Calculated properties

[PBEsol] lacunar spinel V4GeSe8: lowest zone-centre optic mode frequency (negative when imaginary) = 68.13 cm^-1
[r2SCAN] Zr3HfTi2Ge2P (Amm2): atomic volume = 18.1 Å3/atom
[r2SCAN] La5RuTe4(001) (I4/m), 9.6 Å thick film: DOS near EF (about ±0.2 eV) = 0.653 states/eV per atom
[rev-vdW-DF2] LaOAt (P4/nmm), two-dimensional crystal, thickness 1 layer: electron affinity = 3.10 eV
[HSE06+D3(BJ)] Bi2In2Te5S (Pm): theoretical VBM–CBM gap = 0.47 eV
[LDA] Ta2PtAl3 (R-3m): DOS near EF (about ±0.4 eV) = 0.486 states/eV per atom
[r2SCAN] Ti2VGe2(100) (P4/mbm), 6.5 Å thick film: surface energy σ = 2.18 J m-2
[PBEsol] CaAg2C2O6 (R-3), Pb_Ag, 1/8 substitution: net spin magnetisation per cell = 0.999 μB, max. atomic spin moment ms = 0.143 μB
[HSE06] NbBC (P-6m2): DOS near EF (about ±0.4 eV) = 0.289 states/eV per atom, maximum zone-centre phonon frequency ω_max of the modelled cell = 878.9 cm^-1
[MS0] MgZnO2 (C222), Al substituting for Zn (site 2 of 2), 1 in 12 (remark: doubtful: it includes the strain energy of another functional's geometry): substitution energy = -2.67 eV
[PBEsol] Ag7In3(100) (C2/m), 21.9 Å thick film: surface energy σ = 0.90 J m-2
[HISS] ordered PbSe0.5Te0.5(100) (Pmn2_1), 4.5 Å thick film: theoretical smallest valence-to-conduction band gap at the same k-point = 2.056 eV [measured: bulk PbSe0.5Te0.5 (alloy, Fm-3m): band gap 0.3 eV (300 K, optical gap)]